titanium nitride (TiN) by r²SCAN+rVV10 => average volume per atom 9.5 Å³/atom [measured: volume = 9.49 Å³/atom (diffraction)]
Bi1 Br6 V1, two-dimensional crystal, uniaxially strained by +1% along a shortest lattice vector by HSE => max. atomic spin moment m_s 1.925 Bohr magnetons
Ag2 Ca1 Hf1 Sn4 (#123) by PET-OMat-S (machine-learned potential) => C44 17.71 GPa
Nb1 Se5 Ta1 (#8), uniaxial strain ε = +3% along [001] by GGA-PBE => unit-cell edge length a 10.22 angstrom, b lattice parameter 8.580 angstrom, lattice parameter c 6.891 angstrom, volumetric mass density 4.838 g/cc, average nearest-neighbour interatomic distance 2.402 angstrom, smallest first-neighbour distance of tantalum 2.359 angstrom
Ag3 Cu3 Sn2 (#6), uniaxial [100] strain of +3%, laterally clamped by GGA-PBE => energy difference ΔE with respect to the unstrained lattice 4.483 meV/atom, axial stress under uniaxial loading (tensile positive) 2.747 GPa
Hf3 N8 Si3 (#44), at 8 GPa by GGA-PBEsol => conduction-band effective mass 0.71 m_e
In8 S3 Se4 Te1 (#156) by PBE+D3(BJ) => average volume per atom 29.0 Å³/atom
Ba1 O6 Pb1 Ti2 (#38) by HSE => calculated E_g 3.88 eV
Ni2Si5 (P4/mmm) by GGA-PBE => volumetric mass density 4.410 g/cc, average nearest-neighbour interatomic distance 2.379 angstrom, unit-cell edge length a 2.721 angstrom, lattice parameter c 26.21 angstrom, average distance from the Ni site to its first coordination shell 2.481 angstrom
Al1 Ga1 O4 Zn1 (#160), +3.38% [11-20]/[1-100] shear strain by DFT-LDA => energy difference ΔE with respect to the unstrained lattice 1.695 meV/atom, shear stress 1.577 GPa
Cs6 Fe1 Mn1 O5 (#8) by r²SCAN => max. atomic spin moment m_s 4.250 Bohr magnetons
ordered Mg0.25Zn0.75O (#38), uniaxial strain ε = -3.6% along [010] by r²SCAN+D3(BJ) => average volume per atom 11.6 Å³/atom
ordered Ga0.25Al0.75N (#6), uniaxial strain ε = -2% along [100] by GGA-PBE => average volume per atom 10.8 Å³/atom
ordered CdS0.5Se0.5 (#115) by Stillinger-Weber (force field) => bulk modulus K 57 GPa
Al5 Ni2 (#139), uniaxial strain ε = +1.2% along [110] by GGA-PBE => calculated E_g 0.00 eV
ruthenium (Ru) (#225) by GGA-PBE => average volume per atom 13.9 Å³/atom [measured: Ru (P63/mmc): volume = 13.55 Å³/atom (diffraction)]
N3 Nb2 Ta1 (#31) by r²SCAN => average volume per atom 10.8 Å³/atom
Ge1 Ni1 Pd1 Si1 (#6), uniaxial strain ε = +2.4% along [100] by GGA-PBEsol => average volume per atom 13.8 Å³/atom
germanium (Ge) (#139) by GFN1-xTB (tight binding) (remark: without LO-TO splitting) => highest phonon wavenumber at q = 0 (without LO–TO splitting) 231 1/cm [measured: Ge (diamond type, Fd-3m): highest zone-centre phonon = 301 cm⁻¹ (Raman scattering)]
C1 Mo1 Si1 Zr1 (#160) by optB88-vdW (remark: doubtful: it includes the strain energy of another functional's geometry) => E_form -0.41 eV/atom
Pb1 Sn3 Te4 (#221) by GGA-PBE => volumetric mass density 6.635 g/cc, average nearest-neighbour interatomic distance 3.226 angstrom, unit-cell edge length a 6.453 angstrom, Pb-site bond length averaged over the 6 nearest neighbours 3.226 angstrom
InTe (P63/mmc) by PET-OMAD-S+D3(BJ) (machine-learned potential) => bulk modulus K 29 GPa [measured: InTe (I4/mcm): bulk modulus = 28.7 GPa (high-pressure diffraction)]
Au1 Cu1 Sn2 (#187) by PET-OMat-S (machine-learned potential) => E_form -0.13 eV/atom
Mg1 Mn2 Se4 (#227) by GGA-PBEsol (remark: doubtful) => electronic DOS in a window of about ±0.4 eV centered on the Fermi energy 0.803 states/eV per atom, spin polarisation near the Fermi level -49.36 %
zinc-blende SiGe (F-43m), -2% uniaxial strain along [111] by GW (G₀W₀@PBE) => calculated E_g 0.84 eV [measured: Si0.5Ge0.5 (alloy, amorphous): optical gap = 1.45 eV (film, hydrogenated a-Si,Ge:H, about 50 at.% Ge, glow discharge, Tauc plot)]
WNi2Si3 (Pmc21) by GGA-PBE => max. atomic spin moment m_s 0.000 Bohr magnetons
Ge1 N8 Si2 Sn3 (#44), -2.4% isotropic strain within the (010) plane by HSE06@PBE => calculated E_g (direct) 1.904 eV
Al3 Ga1 In4 N8 (#8), -0.5% isotropic strain within the (001) plane by GGA-PBE => conduction-band effective mass 0.13 m_e
BaAlSi (P-6m2) by r²SCAN => E_form -0.47 eV/atom
Ga1 In1 P1 Sb1 (#156), at 6 GPa by GGA-PBEsol => lowest ω_opt(Γ) (< 0 if imaginary) 29.07 1/cm
Ni1 Si2 Zr1 (#31), -1.5% isotropic strain within the (010) plane by DFT-LDA => calculated E_g 0.00 eV
Ca2 O8 V3 Y1 (#2) by r²SCAN => max. atomic spin moment m_s 1.840 Bohr magnetons